Formula & Space group & lab value & Method & Volume per atom [A^3/atom] \\
\hline
EuF3 & Pnma & volume = 12.74 Å³/atom (diffraction) & r²SCAN & 12.7 \\
SrTeO4 & Pbcn & volume = 15.40 Å³/atom (295 K, diffraction) & r²SCAN & 15.4 \\
Cs$_2$LiScI$_6$ & P$\bar{3}$m1, trigonal & - & r2SCAN+rVV10 & 39.7 \\
ordered CaSe$_{0.5}$S$_{0.5}$ & R$\bar{3}$m, rhombohedral & - & r²SCAN & 24.6 \\
NaMgCl3 & R-3 & - & r²SCAN & 22.8 \\
Ca$_2$Mn$_2$O$_5$ & Pbam, orthorhombic & - & r2SCAN+U & 11.4 \\
NH$_4$GaF$_4$ & I4/mcm, tetragonal & - & r2SCAN+rVV10 & 8.6 \\
SrAg$_4$F$_{12}$ & Im$\bar{3}$m, cubic & - & r²SCAN & 17.1 \\
cubic Laves phase LaIr$_2$ & - & volume = 18.92 Å³/atom (diffraction) & r²SCAN & 19.0 \\
inverse spinel NiFe$_2$O$_4$ & Imma, orthorhombic & - & r2SCAN+U & 10.4 \\
Ba$_5$P$_2$O$_2$ & Ima2, orthorhombic & - & r2SCAN+rVV10 & 30.7 \\
IrS$_2$ & Pnma, orthorhombic & volume = 16.54 Å³/atom (diffraction) & r²SCAN & 16.8 \\
Ba$_3$Tm$_2$O$_5$Cl$_2$ & I4/mmm, tetragonal & - & r²SCAN & 19.7 \\
SrNb$_2$O$_6$ & C2/m, monoclinic & SrNb2O6 (P21/c): volume = 13.18 Å³/atom (diffraction) & r²SCAN & 14.7 \\
BaSm$_2$PtO$_5$ & P4/mbm, tetragonal & volume = 14.64 Å³/atom (diffraction) & r²SCAN & 14.7 \\
BaCo(CO$_3$)$_2$ & P$\bar{1}$, triclinic & - & r2SCAN+U & 12.4 \\